{"formula": "ZrTe4", "sg": "P4/mcc", "xc": "r2SCAN+rVV10", "volume per atom [A^3/atom]": 32}
{"formula": "Na2GeS3", "sg": "P21/c", "xc": "r2SCAN+rVV10", "volume per atom [A^3/atom]": 23}
{"formula": "Ho3Ga4", "sg": "Immm", "xc": "r2SCAN+rVV10", "volume per atom [A^3/atom]": 22}
{"formula": "WIn3O7", "sg": "Cmcm", "xc": "HSE06", "volume per atom [A^3/atom]": 13}
{"formula": "SnO2", "sg": "Fd-3m", "xc": "r2SCAN", "volume per atom [A^3/atom]": 29, "expt.": "SnO2 (P42/mnm): volume 11.92 Å³/atom (diffraction)"}
{"formula": "MgGaCrO4", "sg": "P4122", "xc": "r2SCAN+U", "volume per atom [A^3/atom]": 10}
{"formula": "CoFeMn6", "sg": "P4/mmm", "xc": "r2SCAN", "volume per atom [A^3/atom]": 13}
{"formula": "Rh6Sc2B", "sg": "Fm-3m", "xc": "r2SCAN", "volume per atom [A^3/atom]": 14}
{"formula": "InHg2AgSe4", "sg": "I-42m", "xc": "r2SCAN+rVV10", "volume per atom [A^3/atom]": 28}
{"formula": "ScMnBi2O6", "sg": "C2/c", "xc": "r2SCAN", "volume per atom [A^3/atom]": 13}
{"formula": "VMo7", "sg": "P4/mmm", "xc": "r2SCAN", "volume per atom [A^3/atom]": 15}
{"formula": "GaPtY", "sg": "Pnma", "xc": "r2SCAN", "volume per atom [A^3/atom]": 19}
{"formula": "Ta2CoBa3O9", "sg": "P-3m1", "xc": "r2SCAN+U", "volume per atom [A^3/atom]": 14}
{"formula": "Al3Zr3N", "sg": "Fd-3m", "xc": "r2SCAN", "volume per atom [A^3/atom]": 16}
{"formula": "Sn2ZnAs2", "sg": "R-3m", "xc": "r2SCAN+rVV10", "volume per atom [A^3/atom]": 23}
{"formula": "Ir2NiSr2", "sg": "P4/mbm", "xc": "r2SCAN", "volume per atom [A^3/atom]": 21}
{"formula": "Co9MnWV", "sg": "R3m", "xc": "r2SCAN", "volume per atom [A^3/atom]": 11}
{"formula": "aragonite-type SrCO3", "xc": "HSE06", "volume per atom [A^3/atom]": 13, "expt.": "volume 12.76 Å³/atom (diffraction)"}
{"formula": "CuHg2InSe4", "sg": "I-42m", "xc": "HSE06", "volume per atom [A^3/atom]": 27}
{"formula": "TaCr2", "sg": "P63/mmc", "xc": "r2SCAN", "volume per atom [A^3/atom]": 14, "expt.": "volume 14.11 Å³/atom (diffraction)"}
{"formula": "La2N2S", "sg": "C2/c", "xc": "r2SCAN+rVV10", "volume per atom [A^3/atom]": 19}
{"formula": "La4O4Se2S", "sg": "Amm2", "xc": "r2SCAN", "volume per atom [A^3/atom]": 21}
{"formula": "GaY2S", "sg": "Cmcm", "xc": "HSE06", "volume per atom [A^3/atom]": 22}
{"formula": "TiGdSbO6", "sg": "P312", "xc": "r2SCAN", "volume per atom [A^3/atom]": 13}